compound; symmetry; experimental value; functional; ΔE_f [eV atom⁻¹]
Li2MgIrSi; R3m; -; DFT (PBE); -0.46
palladium diphosphide (PdP2); Cmmm; -; DFT (r2SCAN); -0.37
Tc6IrSi; P-6m2; -; DFT (r2SCAN); -0.20
CoTeCl; C2/m; -; r2SCAN+rVV10; -0.51
Ba2CaBiP; P-6m2; -; DFT (r2SCAN); -1.05
RbNbS3; Cmc21; -; r2SCAN+rVV10; -1.29
tin(II) bromide iodide (SnIBr); Pnma; -; rev-vdW-DF2; -0.67
PdPtSe4; C2/m; -; r2SCAN+rVV10; -0.38
KSn(OH)3; R3; -; r2SCAN+rVV10; -1.28
Y2CCl; R-3m; -; DFT (r2SCAN); -1.33
AcSI; P4/nmm; -; vdW-DF-cx; -2.02
NaMgH3; Pnma; formation enthalpy -145 kJ/mol (from hydrogen's equilibrium pressures); DFT (r2SCAN); -0.30
MgAg5; P-3m1; -; DFT (PBE); -0.04
Ba2BiScO6; Fm-3m; -; DFT (r2SCAN); -2.68
MgGa2Te4; I-42m; -; r2SCAN+rVV10; -0.55
NaAs; P212121; formation enthalpy -96.2 kJ/mol, or -0.499 eV/atom (single crystal, 298.15 K); DFT (r2SCAN); -0.51
CsAuCl3; P4/mbm; -; r2SCAN+rVV10; -1.31
yttrium metaborate (YB3O6); P1; -; DFT (r2SCAN); -2.93
LuMgPd2; R-3m; -; DFT (r2SCAN); -0.81
NaNbSi2O7·3H2O; Cc; -; DFT (r2SCAN); -2.03
Na2CuGaP2; Pmmn; -; r2SCAN+rVV10; -0.46
lead(II) oxide (PbO); I4/mmm; PbO (phase not stated): formation enthalpy -217.86 kJ/mol (298 K); hybrid DFT (HSE06); -1.04
BaCoP; P213; -; DFT (r2SCAN); -0.69
Li2MgS2; P-3m1; -; hybrid DFT (HSE06); -1.49
AsTeIO7; Pc; -; r2SCAN+D4; -0.86
Li9Hg; R-3m; -; DFT (r2SCAN); -0.11
sodium hexafluorophosphate (NaPF6); P42/mcm; -; DFT (r2SCAN); -2.94
CsCl-type thallium(I) chloride; -; formation enthalpy -204.9 kJ/mol, or -1.062 eV/atom (298 K); optB86b-vdW; -1.14
MgWO4; C2/m; MgWO4 (monoclinic, P2/c): formation enthalpy -1533.9 kJ/mol (298 K); r2SCAN+rVV10; -2.65
Li2InBTe4; I-4; -; DFT (r2SCAN); -0.51
lithium tantalate (LiTaO3); Pnna; LiTaO3 (rhombohedral, R3c): formation enthalpy -1416 kJ/mol, or -2.935 eV/atom (powder, 298 K, oxide melt solution calorimetry with thermochemical cycle); DFT (r2SCAN); -2.91
CaPtCd; Pnma; -; DFT (r2SCAN); -0.79